DFT results

crystal, symmetry, case, theory, remark, result, measured
LiBeP, P6₃/mmc, -, DFT (r2SCAN), -, average lattice thermal conductivity at 300 K 6.566 W m-1 K-1; lattice contribution to the thermal conductivity normal to the c axis at 300 K 8.868 W m-1 K-1; directionally averaged lattice thermal conductivity at 300 K without isotope scattering 6.654 W m-1 K-1, -
MgHgZnSe₃, Cm, -, DFT (r2SCAN), doubtful, average lattice thermal conductivity at 300 K 1.988 W m-1 K-1; directionally averaged lattice thermal conductivity at 300 K without isotope scattering 2.015 W m-1 K-1, -
InGaSb₂, P4̄m2, superlattice period 3 + 3, DFT-PBEsol, -, "average lattice thermal conductivity at 300 K 8.797 W m-1 K-1; lattice contribution to the thermal conductivity normal to the c axis at 300 K 9.751 W m-1 K-1; κL,c(300 K) 6.891 W m-1 K-1; directionally averaged lattice thermal conductivity at 300 K without isotope scattering 8.874 W m-1 K-1", "Ga0.5In0.5Sb (alloy, F-43m): thermal conductivity 0.053 W/(cm K) (polycrystal, 300 K)"
TiSnO₄, I4̄m2, -, DFT-PBEsol, doubtful: two programs disagree under PBEsol, "average lattice thermal conductivity at 300 K 8.322 W m-1 K-1; lattice contribution to the thermal conductivity normal to the c axis at 300 K 10.16 W m-1 K-1; κL,c(300 K) 4.650 W m-1 K-1; directionally averaged lattice thermal conductivity at 300 K without isotope scattering 8.372 W m-1 K-1", -
BaZn2P2, P-3m1, -, PET-OMat-S (machine-learned potential), -, "average lattice thermal conductivity at 300 K 3.590 W m-1 K-1; lattice contribution to the thermal conductivity normal to the c axis at 300 K 3.906 W m-1 K-1; κL,c(300 K) 2.959 W m-1 K-1; directionally averaged lattice thermal conductivity at 300 K without isotope scattering 3.667 W m-1 K-1", -
Ge₂SnN₄, R3m, -, DFT (r2SCAN), doubtful, "average lattice thermal conductivity at 300 K 22.86 W m-1 K-1; κL,c(300 K) 25.28 W m-1 K-1; directionally averaged lattice thermal conductivity at 300 K without isotope scattering 23.72 W m-1 K-1", -
ScAlN₂, P3m1, under biaxial strain of -0.8% in the (0001) plane, PET-OMAD-S (machine-learned potential), -, "average lattice thermal conductivity at 300 K 64.56 W m-1 K-1; lattice contribution to the thermal conductivity normal to the c axis at 300 K 76.76 W m-1 K-1; κL,c(300 K) 40.15 W m-1 K-1; directionally averaged lattice thermal conductivity at 300 K without isotope scattering 64.60 W m-1 K-1", -
Ga₃AlPAs₃, Amm2, -, PET-MAD-S 1.6 (machine-learned potential), -, average lattice thermal conductivity at 300 K 34.45 W m-1 K-1; directionally averaged lattice thermal conductivity at 300 K without isotope scattering 35.15 W m-1 K-1, -
Sr₄SeS₃, Pm3̄m, -, PET-OMat-S (machine-learned potential), -, average lattice thermal conductivity at 300 K 7.918 W m-1 K-1; directionally averaged lattice thermal conductivity at 300 K without isotope scattering 7.997 W m-1 K-1, -
Mg₃ZnO₄, Imm2, -, DFT (r2SCAN), doubtful: two programs disagree under PBEsol, average lattice thermal conductivity at 300 K 24.34 W m-1 K-1; directionally averaged lattice thermal conductivity at 300 K without isotope scattering 25.18 W m-1 K-1, -
BeZnTe₂, P4̄m2, -, DFT-PBEsol, doubtful: two programs disagree under PBEsol, average lattice thermal conductivity at 300 K 20.92 W m-1 K-1; lattice contribution to the thermal conductivity normal to the c axis at 300 K 21.97 W m-1 K-1; directionally averaged lattice thermal conductivity at 300 K without isotope scattering 22.74 W m-1 K-1, -
MgCdSSe, Pmm2, at 1 GPa, PET-OMAD-S (machine-learned potential), -, average lattice thermal conductivity at 300 K 6.244 W m-1 K-1; directionally averaged lattice thermal conductivity at 300 K without isotope scattering 6.404 W m-1 K-1, -
Cd₃HgS₂Te₂, R3m, -, DFT (r2SCAN), doubtful, "average lattice thermal conductivity at 300 K 1.181 W m-1 K-1; κL,c(300 K) 0.600 W m-1 K-1; directionally averaged lattice thermal conductivity at 300 K without isotope scattering 1.191 W m-1 K-1", -
Ga₄P₃N, P6₃mc, -, DFT-PBEsol, -, "average lattice thermal conductivity at 300 K 63.47 W m-1 K-1; lattice contribution to the thermal conductivity normal to the c axis at 300 K 59.90 W m-1 K-1; κL,c(300 K) 70.61 W m-1 K-1; directionally averaged lattice thermal conductivity at 300 K without isotope scattering 66.87 W m-1 K-1", -
InAl₃P₄, I4̄2m, -, PET-OMat-S+D3(BJ) (machine-learned potential), -, "average lattice thermal conductivity at 300 K 24.88 W m-1 K-1; lattice contribution to the thermal conductivity normal to the c axis at 300 K 26.44 W m-1 K-1; κL,c(300 K) 21.77 W m-1 K-1; directionally averaged lattice thermal conductivity at 300 K without isotope scattering 24.94 W m-1 K-1", -
NaMg₄Sb₃, R3̄m, -, DFT (r2SCAN), -, "average lattice thermal conductivity at 300 K 1.722 W m-1 K-1; lattice contribution to the thermal conductivity normal to the c axis at 300 K 2.156 W m-1 K-1; κL,c(300 K) 0.854 W m-1 K-1; directionally averaged lattice thermal conductivity at 300 K without isotope scattering 1.736 W m-1 K-1", -
Mg2SeTe, R-3m, at 2 GPa, PET-OMAD-S (machine-learned potential), -, "average lattice thermal conductivity at 300 K 3.848 W m-1 K-1; lattice contribution to the thermal conductivity normal to the c axis at 300 K 3.659 W m-1 K-1; κL,c(300 K) 4.224 W m-1 K-1; directionally averaged lattice thermal conductivity at 300 K without isotope scattering 3.925 W m-1 K-1", -
Y₃LuNi₄Sb₄, P4̄3m, -, PET-OMat-S (machine-learned potential), -, average lattice thermal conductivity at 300 K 4.901 W m-1 K-1; directionally averaged lattice thermal conductivity at 300 K without isotope scattering 4.975 W m-1 K-1, -
In₃Ga₅P₈, R3m, -, PET-OMAD-S (machine-learned potential), -, "average lattice thermal conductivity at 300 K 28.46 W m-1 K-1; lattice contribution to the thermal conductivity normal to the c axis at 300 K 32.94 W m-1 K-1; κL,c(300 K) 19.49 W m-1 K-1; directionally averaged lattice thermal conductivity at 300 K without isotope scattering 29.36 W m-1 K-1", -
Cu₂ZnSnS₄, P4̄2c, -, PET-OMat-S (machine-learned potential), -, "average lattice thermal conductivity at 300 K 7.159 W m-1 K-1; lattice contribution to the thermal conductivity normal to the c axis at 300 K 6.955 W m-1 K-1; κL,c(300 K) 7.565 W m-1 K-1; directionally averaged lattice thermal conductivity at 300 K without isotope scattering 7.235 W m-1 K-1", "Cu2ZnSnS4 (I-4): thermal conductivity 4.72 W/(m K) (300 K), thermal conductivity 5.1 W/(m K) (single crystal, 295 K, 3-omega method)"
TeO₃, Pnna, -, PET-OMAD-S (machine-learned potential), -, average lattice thermal conductivity at 300 K 11.33 W m-1 K-1; directionally averaged lattice thermal conductivity at 300 K without isotope scattering 11.56 W m-1 K-1, -
GaAl₅P₆, P4̄m2, -, PET-OMAD-S+D3(BJ) (machine-learned potential), -, "average lattice thermal conductivity at 300 K 40.94 W m-1 K-1; lattice contribution to the thermal conductivity normal to the c axis at 300 K 44.91 W m-1 K-1; κL,c(300 K) 32.98 W m-1 K-1; directionally averaged lattice thermal conductivity at 300 K without isotope scattering 41.45 W m-1 K-1", -
15R-ZnS, -, -, PET-MAD-S 1.6 (machine-learned potential), doubtful: a label or description may not fit the structure that was computed, "average lattice thermal conductivity at 300 K 34.02 W m-1 K-1; lattice contribution to the thermal conductivity normal to the c axis at 300 K 35.64 W m-1 K-1; κL,c(300 K) 30.79 W m-1 K-1; directionally averaged lattice thermal conductivity at 300 K without isotope scattering 37.86 W m-1 K-1", "ZnS (cubic, F-43m): thermal conductivity 0.27 W/(cm K) (300 K); ZnS (phase not stated): thermal conductivity 27 W/(m K) (polycrystal, CVD, multispectral grade); ZnS (wurtzite, P63mc): thermal conductivity 27 W/(m K) (in the basal plane)"
NaRhS₂, P3̄m1, -, DFT (r2SCAN), -, "average lattice thermal conductivity at 300 K 12.85 W m-1 K-1; lattice contribution to the thermal conductivity normal to the c axis at 300 K 17.63 W m-1 K-1; κL,c(300 K) 3.271 W m-1 K-1; directionally averaged lattice thermal conductivity at 300 K without isotope scattering 12.88 W m-1 K-1", -